First-principles data

## L21 Co2TiSn
HSE06+D3 results
heat of formation: -0.54 eV/atom
measured: formation enthalpy = -154 kJ/mol (powder, 298 K, high-temperature direct synthesis calorimetry)

## hexagonal PtPb
r²SCAN results
volume: 22.3 Å³/atom
measured: volume = 21.49 Å³/atom (diffraction)

## jeppeite (K2Ti6O13)
rVV10 results
heat of formation: -3.13 eV/atom

## ZnS2 in Pa-3
r²SCAN-L results
volume: 17.6 Å³/atom

## hcp Zn in P63/mmc
vdW-DF3-opt2 results
longitudinal elastic wave velocity: 4.00 km/s
transverse sound velocity vt: 2.28 km/s
Debye temperature (ΘD): 287 K
measured: longitudinal speed of sound = 4210 m/s (rolled), transverse speed of sound = 2410 m/s (from measured elastic properties), Debye temperature = 305 K (hcp)

## PtAs2 in Pa-3
revPBE results
B0: 130 GPa
measured: bulk modulus = 220 GPa (high-pressure equation of state)

## otavite (CdCO3) in R-3c
HSEsol results
calculated smallest direct gap: 5.64 eV

## baghdadite (Ca3ZrSi2O9), r2SCAN-D4 optimized structure
r²SCAN results
remark: of the electrons alone, at long wavelengths
index of refraction (n): 1.77
optical anisotropy Δn: 0.0268
measured: refractive index = 1.658 (baghdadite, single crystal, at 589 nm, middle principal value, natural, about 11% Ti on Zr site)